First-principles data

## MnFe8Ni3 (Pmmm)
OFR2 results
computed band gap: 0.00 eV

## AlCoIrTi (No. 216)
RPA@PBEsol results
remark: doubtful: it includes the strain energy of another functional's geometry
formation energy: -0.79 eV per atom

## GaFe₂AgTe₄ (No. 5)
PET-OMat-S (machine-learned potential) results
volume: 30.0 Å³ per atom

## AlCoCu (No. 189)
r2SCAN meta-GGA results
remark: doubtful
volume: 12.1 Å³ per atom

## Kr (krypton) (No. 194), under 1 GPa
DFT-LDA results
mean electron effective mass: 0.37 electron masses
lab value: Kr (solid, Fm-3m) at ambient pressure: electron mass = 0.5 m_e (from Wannier series of methyl iodide impurity, impurity absorption spectra)

## PtSn₂NbS₈ (No. 10)
rev-vdW-DF2 results
volume: 21.3 Å³ per atom

## C₇H₆ClN₃O₄S₂ (No. 1), +1% (001) biaxial strain
HSE06+D3 results
lattice constant a: 4.917 Å
lattice constant b: 6.422 Å
lattice constant c: 8.845 Å
density: 1.862 g/cm³
mean distance to the nearest neighbour: 1.245 Å
shortest distance from O to its first shell of neighbours: 1.419 Å
lab value: C7H6ClN3O4S2 (P1): a = 4.875, b = 6.401, c = 8.98 Å (single crystal, 293 K, single-crystal X-ray diffraction, on the paper's own axes)

## Cr₃Mo₃W₆C₇N₅ (No. 1), -0.5% (001) biaxial strain
r2SCAN meta-GGA results
longest distance from W to its first shell of neighbours: 2.250 Å
strain normal to the (001) plane: 0.228 %

## alpha-N (Pa-3), at 1 GPa
HSE06+D3 results
remark: doubtful: the pseudopotential, basis or grid may have caused an error
volume: 18.5 Å³ per atom

## In₂CuAg₂Ni (No. 156)
HSE06 hybrid DFT results
remark: doubtful: it includes the strain energy of another functional's geometry
formation energy: -0.02 eV per atom

## TaNbMn (Imma), spins alternating (001) planes
DFT (PBEsol) results
net magnetic moment: 0.00 μB per atom

## PdAg₃La₂ (No. 25)
r2SCAN meta-GGA results
volume: 24.2 Å³ per atom

## SrLaO₂Br (No. 107)
r2SCAN meta-GGA results
density: 4.942 g/cm³
mean distance to the nearest neighbour: 2.589 Å
lattice constant a: 4.154 Å
lattice constant c: 13.18 Å
mean distance from the Sr site to its 4 nearest neighbours: 2.419 Å

## GaRe₂C (No. 194), under 2.5 GPa
TASK results
density of states within about 0.2 eV of the Fermi level: 0.706 states/eV per atom

## ScAlO₃ (scandium orthoaluminate) (No. 148)
HSE06 hybrid DFT results
computed smallest direct gap: 6.500 eV

## Ba2MgS2Br2 (I4/mmm), +3.6% biaxial strain in the (001) plane
DFT (PBEsol) results
energy relative to the unstrained cell: 18.34 meV/atom
mean in-plane stress, positive in tension: 2.675 GPa